DFT results

[PET-MAD-S 1.6 (machine-learned potential)] CaAgCuSi2 [I-4m2] (remark: without LO-TO splitting): highest zone-center phonon frequency = 425 cm-1
[MACE-MPA-0 (machine-learned potential)] Rh₂AlB₂ [I4/mmm]: bulk modulus = 228 GPa
[r2SCAN+rVV10] BaAu₅ [F-43m]: volume = 21.2 Å³/atom; vs experiment: BaAu5 (P6/mmm): volume = 21.23 Å³/atom (diffraction)
[DFT-PBEsol] In₄NAs₂Sb [R3m]: lowest optical phonon at the zone centre (negative if imaginary) = 28.04 cm⁻¹
[DFT-HSE06] Mn₈N [Fm-3m]: calculated band gap = 0.00 eV
[DFT-PBEsol] Pb3SnS2Te2 [P3m1], at 6 GPa: volume = 25.9 Å³/atom
[rSCAN] Nb₄InC₂O [P-6m2]: density of states within about 0.2 eV of the Fermi level = 0.372 states/eV per atom
[PET-OMat-S (machine-learned potential)] Mg3ZnSe4 [P-43m]: shear modulus (Hill average) = 18.57 GPa, Young's modulus (Hill average) = 49.24 GPa, elastic constant C11 = 62.61 GPa, elastic constant C12 = 39.35 GPa, elastic constant C44 = 25.42 GPa, Poisson's ratio (Hill average) = 0.326
[DFT-PBEsol] ZnV2O6 [Amm2], at 8 GPa (remark: without LO-TO splitting): highest zone-center phonon frequency = 1064 cm-1; vs experiment: ZnV2O6 (C2/m) at ambient pressure: highest zone-centre phonon = 914 cm⁻¹ (powder, Raman)
[DFT-HSE06] β-cristobalite SiO₂ [I-42d], under +4.5% shear between [110] and [001] (remark: without LO-TO splitting): highest zone-center phonon frequency = 1162 cm-1; vs experiment: unstrained SiO2 (rutile (stishovite), P42/mnm): highest zone-centre phonon = 967 cm⁻¹ (Raman scattering)
[HSE03] Sn₃Se₂Te₄ [P-3m1]: calculated band gap = 0.00 eV
[DFT-HSE06] Pt₄AlGa₃Ge₄ [P-43m]: density of states within about 0.4 eV of the Fermi level = 0.256 states/eV per atom
[DFT-PBEsol] BeO [P63/m], at 1.5 GPa (remark: without LO-TO splitting): highest zone-center phonon frequency = 1055 cm-1; vs experiment: BeO (bromellite, P63mc) at ambient pressure: highest zone-centre phonon = 1097 cm⁻¹ (Raman)
[LDA+U] MgMoTeO₆ [P312]: bulk modulus = 132 GPa
[DFT-HSE06] SnGe₃STe₃ [Pm] (remark: doubtful): mean electron effective mass = 0.19 m_e
[DFT-PBEsol] zinc-blende GaAs [F-43m], +2.4% uniaxial strain along [111]: volume = 23.0 Å³/atom; vs experiment: unstrained GaAs (F-43m): volume = 22.59 Å³/atom (diffraction)
[DFT-HSE06] Ta₂Ga [I4/mmm]: calculated band gap = 0.00 eV
[DFT-r2SCAN] V₂RhSi₂ [P4/mbm]: density of states within about 0.2 eV of the Fermi level = 0.703 states/eV per atom
[B1WC] BaScAuTe₃ [P2₁/m]: calculated band gap = 0.79 eV
[DFT-PBEsol] TiTaCoAl₅ [P4/mmm] (remark: not the ground state): lowest optical phonon at the zone centre (negative if imaginary) = 111.7 cm⁻¹
[optB88-vdW] CsAgC₂ [P4/mmm]: calculated band gap = 2.41 eV
[DFT-PBEsol] Na2ZnSiS4 [I-4], on the lattice of Na2ZnSiSe4 (remark: without LO-TO splitting): highest zone-center phonon frequency = 463 cm-1
[r2SCAN+D3(BJ)] SnPt₂S₄Se₂ [P3m1], -3% [1-100] uniaxial strain: volume = 20.8 Å³/atom
[DFT-r2SCAN] MgGa₄ [I4/m]: volume = 18.0 Å³/atom
[WC] TaAlF₆ [Fm-3m]: volume = 22.4 Å³/atom
[PET-OMAD-S (machine-learned potential)] RuCuP [F-43m], same cell size and shape as RuPdP (remark: without LO-TO splitting): highest zone-center phonon frequency = 329 cm-1
[HSEsol] HfZr₂TiO₈ [I-42m], +2% biaxial strain in (001), no Poisson relaxation: calculated smallest direct gap = 5.151 eV
[DFT-r2SCAN] L21 TiCo₂Al, +3.6% biaxial strain in (001), no Poisson relaxation (remark: without LO-TO splitting): highest zone-center phonon frequency = 332 cm-1
[DFT-HSE06] Mg₃HgS₄ [Cmmm], under +5.4% shear between [100] and [010]: lowest optical phonon at the zone centre (negative if imaginary) = 61.38 cm⁻¹
[DFT-PBEsol] Sr₂NaLaIr [P4/mmm], same cell size and shape as Sr₂CaLaIr: resistivity times mean free path, ρλ (along c) = 28.97 10⁻¹⁶ Ω m²
[MACE-MPA-0 (machine-learned potential)] Ba₂TiNbO₆ [Fm-3m]: longitudinal speed of sound in a polycrystal = 6.656 km/s, transverse speed of sound in a polycrystal = 3.767 km/s, elastic Debye temperature = 520.0 K
[vdW-DF2] CdPbTe₂ [R3m]: calculated smallest direct gap = 0.787 eV